First-principles data

DFT-LDA gives manganese tetraboride (#71) (FM state) a total magnetic moment per atom of 0.09 Bohr magnetons per atom.

PBE+U gives BaGdMn2O5 (#123) a total magnetic moment per atom of 0.22 Bohr magnetons per atom.

DFT (PBEsol) predicts that FePtNi (P3m1) (on the lattice of FeCoNi) has a total magnetic moment per atom of 1.10 Bohr magnetons per atom.

revTPSS gives Ti2RuIrO8 (#35) a total magnetic moment per atom of 0.09 Bohr magnetons per atom.

SCAN predicts that FeCoNi (#156) has a total magnetic moment per atom of 1.76 Bohr magnetons per atom. In experiments on Fe0.333Co0.333Ni0.333 (alloy, Fm-3m), the saturation moment per atom is 1.702 μB (5 K, SQUID magnetometry).

DFT (PBEsol) predicts that AgCo (#156) has a total magnetic moment per atom of 0.83 Bohr magnetons per atom.

revPBE gives MnSnO4 (Cmmm) a total magnetic moment per atom of 0.50 Bohr magnetons per atom.

DFT-LDA gives CdI2-type ferrous chloride (-3% biaxial (0001) strain at constant perpendicular cell length) a total magnetic moment per atom of 1.33 Bohr magnetons per atom. When unstrained FeCl2 (R-3m) is measured, the saturation moment per atom is 1.467 μB (single crystal, in a saturating field, 4.2 K, saturation magnetisation above the metamagnetic transition).